Compound	Space group	System	Theory	Atomic volume [Å3/atom]	experimental value
ScHf3Ti2	Amm2	-	r2SCAN+SOC	20.8	-
Ta2Ti2MoP5	P-6m2	-	r²SCAN	15.5	-
Ga3BP4	Pmm2	-	GGA-PBEsol	17.7	-
ordered In0.25Ga0.25Al0.5P	Pmm2	-	r²SCAN	21.6	-
RbMgSb	P4/nmm	at 0.5 GPa	GGA-PBEsol	32.5	-
MoCo3	Pmmn	-	optPBE-vdW	11.7	MoCo3 (P63/mmc): volume 11.69 Å³/atom (diffraction)
Li3PS4	P-43m	-	r²SCAN	26.5	-
ordered Sc0.5In0.5WN3	Pm	(100) plane strained biaxially by -3%	vdW-DF3-opt2	13.8	-